DFT results

tetragonal In2CN in P4/mmm | DFT-LDA | average volume per atom 12.7 Å^3/atom
Hf2TiO6 in I4/mmm, at 4 GPa | CHGNet 0.3.0 (machine-learned potential) | average volume per atom 10.3 Å^3/atom
tetragonal GaAlN2 in P4/mmm, -3% [001] uniaxial strain | GGA-PBE | average volume per atom 9.0 Å^3/atom
NaCl-type YS | PET-OMAD-S (machine-learned potential) | average volume per atom 20.3 Å^3/atom; vs expt.: volume 20.65 Å³/atom (diffraction)